WC+SOC run on intermetallic Sr2RuGa (R3m), biaxial ε∥ = +1.5%, (0001) plane finished: calculated band gap = 0.00 eV
DFT-r2SCAN run on CuRb2Br3Cl (Amm2), fixed Rb2AgBr3Cl cell finished: lowest zone-center optical phonon frequency (negative if imaginary) = 40.94 cm^-1
DFT (LDA) run on zinc-blende cadmium(II) selenide (F-43m) finished: volume per atom = 27.0 A^3/atom [lab value: CdSe (P63mc): volume = 28.05 Å³/atom (diffraction)]
PET-OMAD-S (machine-learned potential) run on indium orthoarsenate (Cmmm) finished: volume per atom = 11.3 A^3/atom
AM05 run on intermetallic CaYCu2Ga4 (Amm2) finished: near-Fermi-level density of states (DOS, window half-width ≈ 0.2 eV) = 0.306 states/eV per atom
PET-OMAD-S (machine-learned potential) run on 4H-SiC (P63mc), -1.5% biaxial strain in the (11-20) plane finished: volume per atom = 10.1 A^3/atom [lab value: unstrained SiC (24-layer polytype, R3m): volume = 10.37 Å³/atom (diffraction)]
DFT-PBEsol run on Y3GaO6 (Cmc21), at 12 GPa finished: lowest zone-center optical phonon frequency (negative if imaginary) = 94.08 cm^-1
HSE12+SOC run on lanthanum rhodium carbide LaRhC2 (Amm2) finished: near-Fermi-level density of states (DOS, window half-width ≈ 0.4 eV) = 0.055 states/eV per atom
DFT (LDA) run on intermetallic NbV3Ni8 (Immm), biaxial ε∥ = +1%, (001) plane finished: near-Fermi-level density of states (DOS, window half-width ≈ 0.4 eV) = 0.799 states/eV per atom
DFT-HSE06 run on ordered In0.4Al0.6As (I-4m2), under 4 GPa pressure finished: a = 4.062 angstrom, unit-cell parameter c = 28.75 angstrom, ρ_calc = 4.797 g/cc, average nearest-neighbour interatomic distance = 2.460 angstrom, distance from arsenic to the closest atom in its first coordination shell = 2.430 angstrom, longest As bond length in the first coordination shell = 2.575 angstrom
DFT-PBEsol run on ScTiW4 (F-43m) (remark: without LO-TO splitting) finished: top zone-centre optical mode = 277 cm^-1
DFT (LDA) run on Pd3Si (Pm-3m) finished: near-Fermi-level density of states (DOS, window half-width ≈ 0.2 eV) = 0.282 states/eV per atom, mean carrier speed at the Fermi energy = 2.431 10⁵ m/s, arithmetic mean of the Voigt and Reuss shear moduli = 78.46 GPa, Young's modulus (Voigt–Reuss–Hill average) = 210.9 GPa, c11 = 300.0 GPa, c12 = 188.6 GPa
MS0 run on VHfS2Se2 (P2/m) finished: net spin moment = 0.19 Bohr magnetons per atom
DFT-r2SCAN run on Sc2O2Se (P-3m1) finished: bulk modulus B0 = 137 GPa
rev-vdW-DF2 run on tetragonal silicon(IV) sulfide finished: E_form = -0.74 eV/atom [lab value: SiS2 (Ibam): formation enthalpy = -250.6 kJ/mol (298 K)]
PET-OMat-S (machine-learned potential) run on hafnium palladium germanide HfPdGe (F-43m) finished: volume per atom = 19.3 A^3/atom